Simulation summary

ZrGeO4(001) (space group I4_1/a, No. 88)
functional: the study of adsorption in HSE06+D4 (starting from r2SCAN's structures)
adsorption energy of H by HSE06+D4: 0.75 eV

SrNdNi2Ge4(010) (space group Amm2, No. 38), nonmagnetic calculation
functional: r2SCAN
surface energy: 1.2 J/m2

LiAlSe2 (space group Pna2_1, No. 33)
functional: HSE06
calculated band gap: 4.2 eV
lab value: band gap = 3.6 eV (powder, optical band gap)

Ga7Al8SiSb16 (space group P1, No. 1)
functional: HSEsol
calculated band gap: 0.0 eV

Ca6MgAg2 (space group Immm, No. 71)
functional: r2SCAN
shear modulus: 11 GPa
Young's modulus: 29 GPa

Ba2Lu2O5 (space group Ima2, No. 46), neutral vacant barium site, Ba-rich limit
functional: r2SCAN
defect formation energy: 7.3 eV

ordered ZnTe0.5S0.5 (space group I-42d, No. 122), neutral vacant sulfur site
functional: r2SCAN+rVV10
change of the net moment by a vacancy: 0.00 μB

BeAl2GeN4 (space group I-42m, No. 121)
functional: r2SCAN
volume: 10 Å³/atom